Computed values

MgHAsO4 (space group P21/c)
functional: r2SCAN+D3
atomic volume: 8.3 Å³ per atom

NaBaSb (space group P63/mmc)
functional: DFT-r2SCAN
atomic volume: 35.2 Å³ per atom

zinc blende CdSe (space group F-43m, no. 216)
functional: DFT-r2SCAN
atomic volume: 28.8 Å³ per atom
measured: CdSe (P63mc): volume = 28.05 Å³/atom (diffraction)

V3Mn2O8 (space group R-3, no. 148)
functional: r2SCAN+U
atomic volume: 11.5 Å³ per atom

AgCs2BSe4 (space group P-1, no. 2)
functional: r2SCAN+rVV10
atomic volume: 35.7 Å³ per atom

Ca6Li2N9 (space group P-3m1, no. 164)
functional: DFT-PBE
atomic volume: 14.5 Å³ per atom

Pd10Hf9 (space group P4/mmm, no. 123)
functional: DFT-r2SCAN
atomic volume: 18.8 Å³ per atom

PdPS (space group C2/c, no. 15)
functional: DFT-r2SCAN
atomic volume: 18.8 Å³ per atom

D1a Ni4Mo
functional: DFT-PBE
atomic volume: 11.7 Å³ per atom
measured: volume = 11.66 Å³/atom (diffraction)

CdBiO3 (space group R3, no. 146), spin polarisation off
functional: r2SCAN+D4
atomic volume: 14.3 Å³ per atom

ScNaTe2 (space group R-3m, no. 166)
functional: r2SCAN+rVV10
atomic volume: 28.4 Å³ per atom

Li2Ni4TiO8 (space group P-1)
functional: DFT-r2SCAN
atomic volume: 9.3 Å³ per atom

NaPF6 (space group I4/m, no. 87)
functional: DFT-r2SCAN
atomic volume: 14.1 Å³ per atom
measured: NaPF6 (Fm-3m): volume = 13.79 Å³/atom (diffraction)

ordoñezite (ZnSb2O6)
functional: DFT-r2SCAN
atomic volume: 11.3 Å³ per atom
measured: volume = 11.19 Å³/atom (diffraction)

C20Sb3O2F5 (space group P1, no. 1)
functional: r2SCAN+rVV10
atomic volume: 13.2 Å³ per atom

Cs2ZnSn (space group Cmcm)
functional: DFT-r2SCAN
atomic volume: 44.1 Å³ per atom